| Formula | Symmetry | Case | Method | Remark | Volume per atom [A^3/atom] | experiment |
|---|---|---|---|---|---|---|
| F$_{6}$MoV | R$\bar{3}$, No. 148 | +1.5% [11$\bar{2}$0] uniaxial strain | HISS | - | 14.4 | - |
| Ag$_{4}$Pd$_{5}$ | I4/mmm, No. 139 | - | MACE-MPA-0 (machine-learned potential) | - | 16.5 | - |
| VPt3 | Pm-3m | -1.5% uniaxial strain along [001] | r2SCAN+rVV10 | - | 14.7 | unstrained VPt3 (Pm-3m): volume 14.49 Å³/atom (diffraction) |
| SnTa | I4/mmm, No. 139 | - | PBEsol | - | 22.0 | - |
| CuRhZn$_{4}$ | I4/mmm, No. 139 | - | r2SCAN | - | 16.1 | - |
| MoPdNi2Ge2 | P4mm | - | PBEsol | - | 13.4 | - |
| PtZn2 | P-3m1 | - | PET-OMat-S (machine-learned potential) | - | 15.2 | - |
| NaLuO2 | P63/mmc | -2% uniaxial strain along [1-100] | r2SCAN+rVV10 | - | 12.9 | - |
| Co$_{2}$InMn | Fm$\bar{3}$m, No. 225 | - | r2SCAN | doubtful: the cells may be in different spin or electronic states, so their differences needn't come from the stated change | 13.5 | - |
| Ir$_{3}$Ru | I4/mmm, No. 139 | - | PBEsol | - | 13.9 | - |
| HfNiSi$_{2}$ | Pmn2$_{1}$, No. 31 | - | PET-OMat-S (machine-learned potential) | - | 14.2 | - |
| CdI2-type vanadium diiodide | - | -3% [1$\bar{1}$00] uniaxial strain | HSE06+D3 | - | 32.9 | - |
| F$_{6}$NaRb$_{2}$Zn | Fm$\bar{3}$m, No. 225 | - | r2SCAN+SOC | - | 14.9 | - |
| ordered Sn$_{0.5}$Ge$_{0.25}$Si$_{0.25}$ | R3m, No. 160 | biaxially strained by -1.5% in the (0001) plane | PET-OMAD-S (machine-learned potential) | - | 27.1 | - |
| Cu4TaNb3O12 | C2 | - | r2SCAN | - | 13.7 | - |
| Al$_{5}$CuNi$_{2}$ | Pm, No. 6 | - | MACE-MPA-0 (machine-learned potential) | - | 13.5 | - |
| BaK$_{2}$MgP$_{2}$ | P$\bar{4}$m2, No. 115 | - | r2SCAN | - | 32.6 | - |
| Pt2InF8 | C2/m | +2% biaxial strain in the (010) plane | r2SCAN | - | 15.7 | - |
| Ge$_{4}$Pb$_{3}$Si | Amm2, No. 38 | - | PBEsol | - | 28.7 | - |
| PdSi$_{2}$ | Fm$\bar{3}$m, No. 225 | - | PBEsol | - | 15.9 | - |
| ordered Hf$_{2}$In$_{0.5}$Ga$_{0.5}$ | C2/m, No. 12 | - | PET-OMat-S (machine-learned potential) | - | 21.0 | - |
| Al$_{2}$WZn | Fmmm, No. 69 | - | vdW-DF3-opt2 | - | 14.6 | - |
| AlCuNiZn | F$\bar{4}$3m, No. 216 | - | HSE06 | - | 12.4 | - |
| Be$_{2}$Hg$_{2}$Te$_{7}$Zn$_{3}$ | R3m, No. 160 | - | PBEsol | - | 28.0 | - |